Compound  Space group  Case  Method  Calculated band gap [eV]  experimental value
orthorhombic MoPtPd  Imm2, no. 44  (010) surface plane, 9.8 Å thick layer  HISS  0.00  -
monoclinic V7Mo2  C2/m, no. 12  -  HISS  0.00  -
NiAsO4  I41md  (110) surface, 13.2 Å film  HISS  2.01  -
Rb2ZrCl4Br2  C2/m  (010) surface, 7.2 Å film  rev-vdW-DF2  3.33  bulk Rb2ZrCl4Br2 (alloy, Fm-3m): optical gap 3.78 eV (optical band gap)
rhombohedral Ba2Au3  R-3m, no. 166  (11-20) surface plane, 11.9 Å thick layer  HSEsol  0.00  -
cubic Ba6ZrO8  Fm-3m, no. 225  -  evGW0@PBEsol  4.18  -
tetragonal Zr2Pt2AlBi  I-42d, no. 122  -  mBJ  1.06  -
monoclinic ScBr2I  C2/m, no. 12  2D sheet, thickness of 2 layers  HSE06+D3  3.82  -